{"formula": "Pt5 Sn1", "sg": "No. 12", "xc": "HSE06", "formation energy from the elements [eV per atom]": -0.3}
{"formula": "Sr2AuO2Cl", "sg": "R-3m", "case": "on the lattice of Sr2AuO2Br", "xc": "GGA-PBEsol", "computed energy band gap [eV]": 2.6}
{"formula": "Ga1 In1 S2", "sg": "No. 160", "xc": "GGA-PBEsol", "remark": "doubtful: it relaxed to a cell whose proportions differ from the given one's by over 8%", "V/N [Å³/atom]": 20}
{"formula": "delta′-NbN", "sg": "No. 194", "xc": "r²SCAN", "V/N [Å³/atom]": 11, "experiment": "volume 10.55 Å³/atom (diffraction)"}